First-principles data

OFR2 gives orthorhombic ordered Cd0.25Hg0.75S0.25Te0.75 [Amm2, #38] a volume per atom of 32.2 Å³ per atom. PBEsol gives cristobalite-type PNO [I2_12_12_1, #24] a volume per atom of 12.6 Å³ per atom. vdW-DF2 predicts that 4H-ZnS [P63mc] (at 7.5 GPa) has a volume per atom of 19.6 Å³ per atom. In experiments on ZnS (4-layer polytype, P63mc) at ambient pressure, the volume is 19.81 Å³/atom (diffraction). r²SCAN+rVV10 predicts that rhombohedral ordered Sn0.5Si3Ge2.5C [R3m, #160] has a volume per atom of 18.8 Å³ per atom. HSE06 gives monoclinic Cd3In3P3Se2S [Cm, #8] a volume per atom of 26.7 Å³ per atom. r2SCAN predicts that monoclinic Mg2ZnCd3Se4Te2 [Cm, #8] has a volume per atom of 29.2 Å³ per atom. MACE-MPA-0 (machine-learned potential) gives tetragonal NiRuAl2 [I-4m2, #119] a volume per atom of 13.0 Å³ per atom. PBEsol gives HfSn2 [Cmcm] a volume per atom of 22.1 Å³ per atom.